Simulation summary

| Crystal | Symmetry | Functional | Volume [Å³/atom] | observed |
|---|---|---|---|---|
| HfZrSe4 | P-4m2 | r2SCAN | 24 | - |
| antifluorite magnesium stannide | - | AM05 | 26 | volume = 25.73 Å³/atom (diffraction) |